Calculated properties

When V2BiInO8 (I-4) (1 + 1 superlattice) is calculated with r2SCAN, the crystal density is 6.463 g/cm3, the average distance from each atom to its closest neighbor is 1.832 Å, the length of lattice vector a is 5.021 Å, the length of lattice vector c is 11.28 Å, the average distance from Bi to its 8 nearest neighbors is 2.418 Å and the average distance from In to its 8 nearest neighbors is 2.320 Å.

When Pd6CoZn (P-3m1) (2 + 2 superlattice) is calculated with PBEsol, the crystal density is 11.32 g/cm3, the average distance from each atom to its closest neighbor is 2.678 Å, the length of lattice vector a is 5.415 Å, the length of lattice vector c is 8.815 Å, the average distance from Zn to its 12 nearest neighbors is 2.706 Å and the average distance from Co to its 12 nearest neighbors is 2.693 Å.

When Sn2Pb3Sr3O2 (R-3m) (2 + 2 superlattice) is calculated with r2SCAN, the crystal density is 7.220 g/cm3, the average distance from each atom to its closest neighbor is 2.668 Å, the length of lattice vector a is 7.272 Å, the length of lattice vector c is 34.77 Å, the average distance from Sr to its 2 nearest neighbors is 2.487 Å and the average distance from Pb to its 2 nearest neighbors is 2.628 Å.

We ran HSE06 on GaNbO4 (P2/c) and found that its crystal density is 5.936 g/cm3, its average distance from each atom to its closest neighbor is 1.913 Å, its length of lattice vector a is 4.605 Å, its lattice parameter b is 5.572 Å, its length of lattice vector c is 4.943 Å and its β (conventional cell) is 90.61 deg.

When ZnAuCa (Pnma) is calculated with r2SCAN, the crystal density is 7.940 g/cm3, the average distance from each atom to its closest neighbor is 2.792 Å, the length of lattice vector a is 7.181 Å, the lattice parameter b is 4.524 Å, the length of lattice vector c is 7.787 Å and the average distance from Ca to its 16 nearest neighbors is 3.352 Å.

When Zr2Cu2SiGeP2 (P-4m2) (1 + 1 superlattice) is calculated with r2SCAN, the crystal density is 6.346 g/cm3, the average distance from each atom to its closest neighbor is 2.523 Å, the length of lattice vector a is 3.605 Å, the length of lattice vector c is 9.508 Å, the average distance from Si to its 8 nearest neighbors is 2.694 Å and the average distance from Ge to its 8 nearest neighbors is 2.694 Å.

We ran HSE06 on Sn2CaS3 (P-3m1) and found that its crystal density is 4.230 g/cm3, its average distance from each atom to its closest neighbor is 2.886 Å, its length of lattice vector a is 4.095 Å, its length of lattice vector c is 10.10 Å and its average distance from S to its 6 nearest neighbors is 2.903 Å.

When PbGe3C (Imm2) is calculated with r2SCAN, the crystal density is 7.389 g/cm3, the average distance from each atom to its closest neighbor is 2.313 Å, the length of lattice vector a is 3.247 Å, the lattice parameter b is 22.42 Å, the length of lattice vector c is 5.396 Å and the average distance from Pb to its 4 nearest neighbors is 3.066 Å.

When HfTiIr2 (Pmmm) (3 + 3 superlattice) is calculated with r2SCAN, the crystal density is 15.77 g/cm3, the average distance from each atom to its closest neighbor is 2.715 Å, the length of lattice vector a is 3.583 Å, the lattice parameter b is 4.247 Å, the length of lattice vector c is 12.68 Å and the average distance from Hf to its 12 nearest neighbors is 2.891 Å.

We ran r2SCAN on AgAsS (Pnma) and found that its crystal density is 5.087 g/cm3, its average distance from each atom to its closest neighbor is 2.325 Å, its length of lattice vector a is 12.02 Å, its lattice parameter b is 3.866 Å, its length of lattice vector c is 6.034 Å and its average distance from Ag to its 4 nearest neighbors is 2.556 Å.

We ran r2SCAN on AuAgCa4N2 (C2/m) (2 + 2 superlattice) and found that its crystal density is 5.115 g/cm3, its average distance from each atom to its closest neighbor is 2.509 Å, its length of lattice vector a is 18.27 Å, its lattice parameter b is 3.566 Å, its length of lattice vector c is 9.834 Å and its β (conventional cell) is 90.03 deg.

When Ni6WMo (P4/mmm) (1 + 1 superlattice) is calculated with PBEsol, the crystal density is 11.26 g/cm3, the average distance from each atom to its closest neighbor is 2.486 Å, the length of lattice vector a is 2.583 Å, the length of lattice vector c is 13.97 Å, the average distance from Mo to its 12 nearest neighbors is 2.595 Å and the average distance from W to its 12 nearest neighbors is 2.596 Å.

When CdZnSe2 (R3m) (1 + 1 superlattice) is calculated with PBEsol, the crystal density is 5.523 g/cm3, the average distance from each atom to its closest neighbor is 2.491 Å, the length of lattice vector a is 4.135 Å, the length of lattice vector c is 20.46 Å, the average distance from Zn to its 4 nearest neighbors is 2.481 Å and the average distance from Cd to its 4 nearest neighbors is 2.605 Å.

When Co2FeMnSi2 (P21/c) (2 + 2 superlattice) is calculated with PBEsol, the crystal density is 7.047 g/cm3, the average distance from each atom to its closest neighbor is 2.285 Å, the length of lattice vector a is 7.170 Å, the lattice parameter b is 6.757 Å, the length of lattice vector c is 5.542 Å and the β (conventional cell) is 90.16 deg.

When ScNbCN (P-3m1) (4 + 4 superlattice) is calculated with r2SCAN, the crystal density is 6.001 g/cm3, the average distance from each atom to its closest neighbor is 2.228 Å, the length of lattice vector a is 3.132 Å, the length of lattice vector c is 21.35 Å, the average distance from N to its 6 nearest neighbors is 2.244 Å and the average distance from C to its 6 nearest neighbors is 2.252 Å.

We ran r2SCAN on CsRbCd2Sb2 (P4mm) and found that its crystal density is 5.270 g/cm3, its average distance from each atom to its closest neighbor is 3.239 Å, its length of lattice vector a is 4.942 Å, its length of lattice vector c is 8.860 Å and its average distance from Cd to its 4 nearest neighbors is 2.988 Å.

We ran HSE06+D3 on YLuTa2S8 (P2/m) (2 + 2 superlattice) and found that its crystal density is 5.270 g/cm3, its average distance from each atom to its closest neighbor is 2.475 Å, its length of lattice vector a is 6.470 Å, its lattice parameter b is 3.623 Å, its length of lattice vector c is 23.72 Å and its β (conventional cell) is 90.81 deg.

We ran PBEsol on Cu2CeLaSi2 (P-3m1) (1 + 1 superlattice) and found that its crystal density is 6.455 g/cm3, its average distance from each atom to its closest neighbor is 2.630 Å, its length of lattice vector a is 4.136 Å, its length of lattice vector c is 8.029 Å, its average distance from Ce to its 12 nearest neighbors is 3.049 Å and its average distance from La to its 12 nearest neighbors is 3.192 Å.

We ran PBEsol on PbCo3Ca2 (R-3m) and found that its crystal density is 7.278 g/cm3, its average distance from each atom to its closest neighbor is 2.774 Å, its length of lattice vector a is 5.237 Å, its length of lattice vector c is 13.37 Å and its average distance from Co to its 6 nearest neighbors is 2.644 Å.

When Nb2Ta2AlGa (P-6m2) (1 + 1 superlattice) is calculated with r2SCAN, the crystal density is 10.52 g/cm3, the average distance from each atom to its closest neighbor is 2.694 Å, the length of lattice vector a is 4.643 Å, the length of lattice vector c is 5.447 Å, the average distance from Al to its 11 nearest neighbors is 2.866 Å and the average distance from Ga to its 11 nearest neighbors is 2.867 Å.

When AgCuAs2S2 (Pmc21) (1 + 1 superlattice) is calculated with r2SCAN, the crystal density is 5.023 g/cm3, the average distance from each atom to its closest neighbor is 2.299 Å, the length of lattice vector a is 3.836 Å, the lattice parameter b is 5.731 Å, the length of lattice vector c is 11.59 Å and the average distance from Cu to its 4 nearest neighbors is 2.329 Å.

When Mg2TiVIr2Zn2 (P-4m2) (1 + 1 superlattice) is calculated with r2SCAN, the crystal density is 9.361 g/cm3, the average distance from each atom to its closest neighbor is 2.653 Å, the length of lattice vector a is 4.363 Å, the length of lattice vector c is 6.176 Å, the average distance from Ti to its 8 nearest neighbors is 2.708 Å and the average distance from V to its 8 nearest neighbors is 2.638 Å.

When InNi2Cu2Sb (Imm2) (1 + 1 superlattice) is calculated with r2SCAN, the crystal density is 9.207 g/cm3, the average distance from each atom to its closest neighbor is 2.584 Å, the length of lattice vector a is 4.825 Å, the lattice parameter b is 5.061 Å, the length of lattice vector c is 7.107 Å and the average distance from Cu to its 6 nearest neighbors is 2.466 Å.

In experiments on MoP2 (Cmc21), a = 3.145, b = 11.184, c = 4.984 Å (X-ray powder diffraction, on the paper's own axes). We ran r2SCAN on MoP2 (Cmc21) and found that its crystal density is 5.922 g/cm3, its average distance from each atom to its closest neighbor is 2.267 Å, its length of lattice vector a is 3.163 Å, its lattice parameter b is 11.20 Å, its length of lattice vector c is 5.001 Å and its average distance from P to its 4 nearest neighbors is 2.410 Å.

When W4BC (P2/c) (1 + 1 superlattice) is calculated with r2SCAN, the crystal density is 16.45 g/cm3, the average distance from each atom to its closest neighbor is 2.123 Å, the length of lattice vector a is 4.723 Å, the lattice parameter b is 6.123 Å, the length of lattice vector c is 5.295 Å and the β (conventional cell) is 90.03 deg.

When Mg2Cd2Hg2S4TeSe (Cm) (1 + 1 superlattice) is calculated with HSE06, the crystal density is 5.209 g/cm3, the average distance from each atom to its closest neighbor is 2.522 Å, the length of lattice vector a is 7.339 Å, the lattice parameter b is 12.67 Å, the length of lattice vector c is 7.331 Å and the β (conventional cell) is 109.3 deg.

When TiHfS4 (P-3m1) (3 + 3 superlattice) is calculated with r2SCAN+D3(BJ), the crystal density is 4.729 g/cm3, the average distance from each atom to its closest neighbor is 2.482 Å, the length of lattice vector a is 3.529 Å, the length of lattice vector c is 34.63 Å, the average distance from Hf to its 6 nearest neighbors is 2.518 Å and the average distance from Ti to its 6 nearest neighbors is 2.446 Å.

When Zr2CN (P4/mmm) (1 + 1 superlattice) is calculated with r2SCAN, the crystal density is 6.886 g/cm3, the average distance from each atom to its closest neighbor is 2.323 Å, the length of lattice vector a is 3.289 Å, the length of lattice vector c is 4.647 Å, the average distance from N to its 6 nearest neighbors is 2.325 Å and the average distance from C to its 6 nearest neighbors is 2.325 Å.

When Cs2Tl2NiPdSe4 (Pmm2) (1 + 1 superlattice) is calculated with HSE06, the crystal density is 6.274 g/cm3, the average distance from each atom to its closest neighbor is 2.797 Å, the length of lattice vector a is 3.702 Å, the lattice parameter b is 8.225 Å, the length of lattice vector c is 10.04 Å and the average distance from Pd to its 4 nearest neighbors is 2.475 Å.

When Ge2STe (Pm) is calculated with r2SCAN+rVV10, the crystal density is 4.924 g/cm3, the average distance from each atom to its closest neighbor is 2.518 Å, the length of lattice vector a is 6.508 Å, the lattice parameter b is 3.881 Å, the length of lattice vector c is 8.357 Å and the β (conventional cell) is 103.1 deg.

When Hf2MnIr (Fm-3m) is calculated with PBEsol, the crystal density is 15.65 g/cm3, the average distance from each atom to its closest neighbor is 2.751 Å, the length of lattice vector a is 6.353 Å and the average distance from Mn to its 8 nearest neighbors is 2.751 Å.

We ran r2SCAN on WMoBa2O8 (I-4) (1 + 1 superlattice) and found that its crystal density is 5.620 g/cm3, its average distance from each atom to its closest neighbor is 1.945 Å, its length of lattice vector a is 5.637 Å, its length of lattice vector c is 12.69 Å, its average distance from W to its 4 nearest neighbors is 1.793 Å and its average distance from Mo to its 4 nearest neighbors is 1.776 Å.